Within r2SCAN+D4, orthorhombic KNaCa2Cl2Br4 [Amm2] is found to have a mean electronic relative permittivity of 2.844 and a long-wavelength refractive index (mean over directions) of 1.686. Within DFT (r2SCAN), K3Ag3Sb2 [R-3m] is found to have a volume of 31.1 Å³/atom. Within DFT-PBEsol, MgTiRhAl [F-43m] is found to have a calculated band gap of 0.76 eV. Within DFT-PBEsol, tetragonal Ag-Pt-Zn compound Ag3Pt4Zn [I4/mmm] (remark: without LO-TO splitting) is found to have a highest zone-center phonon of 209 cm-1. Zr5ScC3 [Cm] was studied in PET-OMat-S (machine-learned potential), where its shear modulus (Hill average) equals 48.40 GPa, its Young's modulus (Hill average) equals 127.2 GPa, its highest zone-centre vibration of the computed cell equals 564.5 cm⁻¹, its energy of mixing from Sc2C and Zr2C in the R-3m structure equals -0.007 meV/atom, its Poisson's ratio (Hill average) equals 0.314 and its longitudinal speed of sound in a polycrystal equals 5.594 km/s. Within PET-OMat-S (machine-learned potential), trigonal MgCdSnS3 (magnesium cadmium tin sulfide) [P3m1] is found to have an elastic constant C44 of 29.94 GPa, a Poisson's ratio (Hill average) of 0.301, a longitudinal speed of sound in a polycrystal of 4.752 km/s, a transverse speed of sound in a polycrystal of 2.536 km/s and an elastic Debye temperature of 304.2 K. Within PBE0, chalcopyrite zinc tin nitride is found to have a calculated smallest direct gap of 1.817 eV. Within DFT-PBEsol, orthorhombic Ta-Al-Sn compound Ta2Al3Sn [Fmmm] is found to have a density of states within about 0.4 eV of the Fermi level of 0.418 states/eV per atom and a highest zone-centre vibration of the computed cell of 364.8 cm⁻¹. Within HSE06+D3, H [Pa-3] (remark: doubtful: two programs disagree under rVV10) is found to have a lattice constant a of 4.395 Å. CdMgSe2 [P4/mmm] was studied in MS2, where its density of states within about 0.2 eV of the Fermi level equals 0.104 states/eV per atom. Within DFT (r2SCAN), rhombohedral Pb4S6SeTe [R3m] is found to have a formation energy of -0.24 eV/atom. tetragonal Sr2AlO3H [I4mm] ((110) biaxial strain, ε = -1.5%) was studied in MN12-L, where its calculated band gap equals 4.07 eV. trigonal ScIn2N3 (scandium indium nitride) [P3m1] ((0001) biaxial strain, ε = -2%) was studied in DFT (r2SCAN), where its volume equals 14.9 Å³/atom. tetragonal PtS (platinum(II) sulfide) [P42/mmc] was studied in revM11, where its calculated band gap equals 6.63 eV. As measured, it has an optical gap of 0.8 eV (tetragonal, B17, polycrystal). monoclinic RbCdClBr2 [P21/m] was studied in WC, where its volume equals 32.0 Å³/atom. orthorhombic SeOF2 (seleninyl fluoride) [Pca21] (pressurized to 8 GPa) was studied in r2SCAN+D4, where its volume equals 12.4 Å³/atom. Measurements on SeOF2 (Pca21) at ambient pressure find a volume of 16.44 Å³/atom (diffraction). Within AM05, eta-manganese(II) nitride [I4/mmm] is found to have a calculated band gap of 0.00 eV. Within BEEF-vdW, Na2HgBr4 [Cmmm] is found to have an electron effective mass of 0.43 m_e. orthorhombic SrO2 (strontium peroxide) [Cmcm] was studied in r2SCAN+D3(BJ), where its lowest optical phonon at the zone centre (negative if imaginary) equals 84.97 cm⁻¹, its mean electronic relative permittivity equals 2.680 and its long-wavelength refractive index (mean over directions) equals 1.637. Within GFN1-xTB (tight binding), orthorhombic ordered Ge0.25Si0.75 [Pmm2] is found to have a volume of 22.6 Å³/atom. Within PET-MAD-S 1.6+D3(BJ) (machine-learned potential), calcium carbide-III is found to have a volume of 16.2 Å³/atom. As measured, CaC2 (P-1) has a volume of 16.32 Å³/atom (diffraction). Within DFT-PBEsol, rhombohedral Hf2GaN (hafnium gallium nitride) [R3m] is found to have an elastic Debye temperature of 397.0 K. Within DFT-PBEsol, monoclinic Cs2KCo3Se6 (cesium potassium cobalt selenide) [C2/m] ((100) biaxial strain, ε = +2.4%) is found to have a lowest optical phonon at the zone centre (negative if imaginary) of 41.04 cm⁻¹. Within DFT-PBEsol, tetragonal Ti-Cu-Zn compound Ti3CuZn2 [P4mm] is found to have a transverse speed of sound in a polycrystal of 2.711 km/s and an elastic Debye temperature of 370.2 K.